Simulation summary

Q: What does r2SCAN give for rhodium monoarsenide in Pnma?
A: The volume is 16 Å^3/atom.
In experiments on it, the volume is 15.09 Å³/atom (diffraction).

Q: What does r2SCAN give for Rh6CuAl5 in Cmmm?
A: The volume is 13 Å^3/atom.

Task: estimate the r2SCAN+rVV10 result for CaPdBi in Pnma.
Answer: volume 24 Å^3/atom

Q: What does r2SCAN+U+rVV10 give for Ca2MoO4 in Pbca?
A: The volume is 13 Å^3/atom.

Task: estimate the r2SCAN result for ThNiBN in P4/nmm.
Answer: volume 13 Å^3/atom

Task: estimate the r2SCAN+rVV10 result for BiIn2Te3 in Immm.
Answer: volume 31 Å^3/atom

Task: estimate the r2SCAN result for GaIrO4 in P21/c.
Answer: volume 10 Å^3/atom

Q: What does PBEsol give for ScTi2Sn in Cmcm?
A: The volume is 20 Å^3/atom.

Q: What does r2SCAN+rVV10 give for Sb2TeSe2 in R-3m?
A: The volume is 29 Å^3/atom.
When Sb2TeSe2 (R3m) is measured, the volume is 28.79 Å³/atom (diffraction).

Q: What does r2SCAN give for ScInS3 in Cmc21?
A: The volume is 24 Å^3/atom.

Task: estimate the HSEsol result for BaMg3Cd12Te16 in I-43m.
Answer: volume 35 Å^3/atom

Q: What does r2SCAN give for Hf3Pd12Cd in P4/mmm?
A: The volume is 16 Å^3/atom.

Q: What does r2SCAN+rVV10 give for Ho3CBi in Pm-3m?
A: The volume is 23 Å^3/atom.

Q: What does r2SCAN give for TbCo2Ge2 in I4/mmm?
A: The volume is 16 Å^3/atom.
In the lab, it shows a volume of 15.99 Å³/atom (diffraction).

Q: What does r2SCAN+rVV10 give for NaInS2 in R-3m?
A: The volume is 21 Å^3/atom.
In the lab, NaInS2 (R-3m) shows a volume of 20.76 Å³/atom (diffraction).

Q: What does r2SCAN give for KCr3S5 in C2/m?
A: The volume is 19 Å^3/atom.

Q: What does r2SCAN+rVV10 give for NbNi in Pmma?
A: The volume is 14 Å^3/atom.

Task: estimate the r2SCAN result for Ti7TaN8 in Fm-3m.
Answer: volume 10 Å^3/atom

Task: estimate the r2SCAN result for BiAl53N54 in R3 (nonmagnetic calculation).
Answer: volume 11 Å^3/atom

Task: estimate the r2SCAN result for Ti8BC7 in P4332 (nonmagnetic calculation).
Answer: volume 10 Å^3/atom

Task: estimate the optB86b-vdW result for bismuth diselenide in C2/m.
Answer: volume 28 Å^3/atom

Q: What does r2SCAN give for Co8Al20O in P-6m2 (nonmagnetic calculation)?
A: The volume is 13 Å^3/atom.

Task: estimate the r2SCAN+rVV10 result for Cu3AsTe4 in I-42m.
Answer: volume 26 Å^3/atom

Task: estimate the r2SCAN result for Mg3Au6Zn in P21/m.
Answer: volume 17 Å^3/atom

Task: estimate the r2SCAN result for MnAl2Si in P42nm.
Answer: volume 15 Å^3/atom

Q: What does PBEsol give for Ag40Au15Al in P1?
A: The volume is 17 Å^3/atom.

Task: estimate the HSE06 result for Zn2GeSiAs4 in I-4.
Answer: volume 22 Å^3/atom

Q: What does r2SCAN give for InNb6Te8 in P-6?
A: The volume is 25 Å^3/atom.

Q: What does r2SCAN give for La4S3I in P63/mmc?
A: The volume is 28 Å^3/atom.

Q: What does r2SCAN give for V3GaN in Cmcm?
A: The volume is 12 Å^3/atom.

Q: What does r2SCAN+U give for sodium aluminum tungstate in P2/c?
A: The volume is 11 Å^3/atom.

Q: What does r2SCAN give for Sc3NiSn2 in Pnma?
A: The volume is 21 Å^3/atom.